Simulation summary

With GW (G₀W₀@PBE), we obtain for 2H-tungsten(IV) selenide a computed minimum direct band gap of 1.997 eV. As measured, it has a smallest direct gap of 1.69 eV (as the energy of the A exciton, extrapolated to 0 K, by reflectance contrast spectroscopy, on a flake 20 nm thick). Calculations on rhombohedral CaCo4O8 [R-3m, No. 166] with DFT-PBE yield a magnetic moment per atom of 0.15 μ_B/atom. Calculations on orthorhombic Ni2Pt3PdSi3 [Amm2, No. 38] with MACE-MPA-0 (machine-learned potential) (remark: without LO-TO splitting) yield a highest phonon wavenumber at q = 0 (without LO–TO splitting) of 412 cm^-1. Calculations on trigonal Cu2ScGaO4 [P-3m1, No. 164] with DFT (LDA) yield a Voigt–Reuss–Hill shear modulus of 53.78 GPa, a Young's modulus (Voigt–Reuss–Hill average) of 145.7 GPa, a C11 of 233.2 GPa, a C12 of 86.73 GPa and a C13 of 120.7 GPa. Calculations on HfSnO4 [Cmmm] (+2.4% uniaxial strain along [001], other dimensions held) with GW (G₀W₀@PBE) yield a computed energy gap of 3.69 eV. With PBE+U, we obtain for rhombohedral KMn11O17 [R3m, No. 160] a lattice parameter along the a axis of 6.057 Å and a unit cell dimension c of 36.89 Å. Calculations on orthorhombic SnGeO2Te2 [Cmmm, No. 65] with SevenNet-0 (machine-learned potential) (remark: without LO-TO splitting) yield a highest phonon wavenumber at q = 0 (without LO–TO splitting) of 542 cm^-1. With BLYP, we obtain for NiAs-type chromium(II) telluride ((11-20) plane strained biaxially by +2.4%, remaining dimensions unchanged) a magnetic moment per atom of 1.78 μ_B/atom. When unstrained CrTe (NiAs type, P63/mmc) is measured, the saturation moment per atom is 1.23 μB.